Computed values

Crystal  Symmetry  System  experimental value  Method  Remark  Result
FeCoPt  P63/mmc  -  -  DFT (PBEsol)  -  formation energy -0.08 eV/atom
V3MnGa2C2  P-3m1  P-3m1 order with 0% unlike pairs  -  DFT (r2SCAN)  -  density 6.595 g/cm³; mean distance to the nearest neighbour 2.174 Å; lattice constant a 2.913 Å; lattice constant c 25.44 Å
C8H26Al2N4  P-1  external pressure of 1.5 GPa  -  rVV10  -  computed band gap 3.52 eV
MoO6TaV  P42nm  -  -  DFT (r2SCAN)  not the ground state; doubtful  density of states within about 0.4 eV of the Fermi level 0.394 states/eV per atom
AgAl2LiSe4  I-4  at the lattice parameters of LiAgGa2Se4  -  DFT (r2SCAN)  -  bulk modulus 47 GPa
Fe4STe3  P4mm  -  -  SevenNet-l3i5 (machine-learned potential)  doubtful: it includes the strain energy of another functional's geometry  formation energy -0.16 eV/atom
RhTi  P4/mmm  -2% equibiaxial strain in (001)  unstrained RhTi (P4/mmm): volume 14.60 Å³/atom (diffraction)  CHGNet 0.3.0 (machine-learned potential)  -  volume 15.0 Å³/atom
O8S2ScTl  P-3m1  -  -  BLYP  doubtful  hole mass (harmonic mean over directions) 2.463 m_e
cubic perovskite Cl3KMn  -  (111) biaxial strain, ε_∥ = -3%, ε_⊥ = 0  unstrained Cl3KMn (orthorhombic, Pnma): ordered moment 3.78 μB (for Mn, 1.4 K)  HISS  -  largest spin moment on one atom 4.563 μB; energy relative to the unstrained cell 12.83 meV/atom; mean in-plane stress, positive in tension -2.869 GPa
CuMoFe2Pt4  P4/mmm  +1.5% biaxial strain in the (001) plane, other dimensions held  -  vdW-DF-cx  -  net magnetic moment 0.85 μB/atom
InN2Sc  P-3m1  -  -  HISS  -  computed band gap 2.70 eV
In5Ti3  Cmmm  -  -  DFT (r2SCAN)  -  bulk modulus 93 GPa
NbO5V  P4/nmm  -  -  DFT-LDA  doubtful: it includes the strain energy of another functional's geometry  formation energy -2.87 eV/atom
GaIr2Sc  Fm-3m  -  -  PET-MAD-S 1.6 (machine-learned potential)  -  bulk modulus 200 GPa
BaILaO6  P312  -  -  WC  -  mean electron effective mass 0.69 m_e
C2NiSc  Amm2  -  -  DFT (PBEsol)  -  formation energy -0.37 eV/atom